First-principles data

At the vdW-DF-cx level, Be5Sc (space group P6/mmm) shows a bulk modulus B0 of 112 GPa.

At the r2SCAN level, trigonal Ga₅AlP₅Sb (space group P3m1) shows a bulk modulus B0 of 80 GPa.

According to PET-OMat-S (machine-learned potential), hexagonal Ti₄AlGeC₂ (space group P6̄m2) has a bulk modulus B0 of 143 GPa.

According to optB88-vdW, hexagonal tungsten phosphide (space group P6̄m2) has a bulk modulus B0 of 232 GPa.

According to SevenNet-l3i5 (machine-learned potential), tetragonal Ni₄AgCuSn₂ (space group P4/mmm) (remark: doubtful: it relaxed to a cell whose proportions differ from the given one's by over 8%) has a bulk modulus B0 of 139 GPa.

At the PET-OMat-S (machine-learned potential) level, hexagonal Au₂AgSb (space group P6̄m2) shows a bulk modulus B0 of 84 GPa.

According to r2SCAN+rVV10, moncheite (platinum ditelluride) has a bulk modulus B0 of 56 GPa.

In the lab, Ti (α (hcp), P63/mmc) shows a bulk modulus of 108.4 GPa (293 K). At the r2SCAN+rVV10 level, face-centered cubic titanium shows a bulk modulus B0 of 116 GPa.

According to GFN1-xTB (tight binding), tetragonal InGa₂P₂As (space group I4̄m2) has a bulk modulus B0 of 70 GPa.

In the lab, Al (fcc, Fm-3m) shows a bulk modulus of 76 GPa (298 K, from elastic constants). At the MACE-MPA-0 (machine-learned potential) level, dhcp aluminum (initial space group P63/mmc) shows a bulk modulus B0 of 80 GPa.

At the PET-OMat-S (machine-learned potential) level, rhombohedral CoTiAl₂ (space group R3m) shows a bulk modulus B0 of 105 GPa.

At the PBE level, hexagonal Na₆SbBi (space group P6̄m2) shows a bulk modulus B0 of 18 GPa.

At the SevenNet-l3i5 (machine-learned potential) level, orthorhombic Lu₂CoZn₄Pb₄ (space group Pmm2) shows a bulk modulus B0 of 60 GPa.

According to PBEsol, trigonal SrGaGeH (space group P3m1) has a bulk modulus B0 of 52 GPa.

At the MACE-MPA-0 (machine-learned potential) level, Ti2PtCu (space group P4mm) shows a bulk modulus B0 of 152 GPa.

At the PET-OMat-S (machine-learned potential) level, monoclinic HfTiNb₂Si₄ (space group Pm) shows a bulk modulus B0 of 167 GPa.

At the MACE-MPA-0 (machine-learned potential) level, tetragonal Nb₂Al₃Co₃ (space group P4̄m2) shows a bulk modulus B0 of 150 GPa.

According to PET-MAD-S 1.6 (machine-learned potential), HfTi4NbC6 (space group P3m1) has a bulk modulus B0 of 246 GPa.

At the MACE-MPA-0 (machine-learned potential) level, rhombohedral Co₂PtNi (space group R3m) shows a bulk modulus B0 of 209 GPa.

According to MACE-MPA-0 (machine-learned potential), orthorhombic CoNiGeSi (space group Pmmm) has a bulk modulus B0 of 176 GPa.

According to MACE-MPA-0 (machine-learned potential), tetragonal Fe₂Co₂Ni (space group I4mm) has a bulk modulus B0 of 186 GPa.

At the SevenNet-0 (machine-learned potential) level, rhombohedral AlIn₃O₆ (space group R3̄) (12% unlike-species pairs, R3 ordering) shows a bulk modulus B0 of 164 GPa.

According to PBEsol, zinc-blende indium bismuthide has a bulk modulus B0 of 36 GPa.

At the PBEsol level, trigonal Sc₅AlN₆ (space group P31m) shows a bulk modulus B0 of 171 GPa.

Experiment gives Li (Im-3m) a bulk modulus of 12.1 GPa (bcc, single crystal, from stiffness constants). According to PW91, Li (space group Im-3m) (started as bcc) has a bulk modulus B0 of 14 GPa.

According to LDA, tetragonal Cr₆ZnGeC₂ (space group P4/mmm) has a bulk modulus B0 of 262 GPa.

At the PET-OMat-S+D3(BJ) (machine-learned potential) level, monoclinic In₄BAs₂Sb₃ (space group Cm) shows a bulk modulus B0 of 54 GPa.

In experiments on LaSn3 (Pm-3m), the bulk modulus is 51.5 GPa (295 K, from elastic constants of the neutron phonon dispersion). According to PBE+D3, L12 lanthanum tristannide (space group Pm3̄m) has a bulk modulus B0 of 59 GPa.

According to PET-OMAD-S+D3(BJ) (machine-learned potential), Ga3Se2S (space group Cm) has a bulk modulus B0 of 39 GPa.

At the LDA level, trigonal Ga₂AlNAs₂ (space group P3m1) shows a bulk modulus B0 of 92 GPa.

According to PET-OMat-S (machine-learned potential), tetragonal NbNi₂Ga (space group P4/mmm) has a bulk modulus B0 of 173 GPa.

According to SevenNet-l3i5 (machine-learned potential), ZnSiPSb (space group I212121) has a bulk modulus B0 of 63 GPa.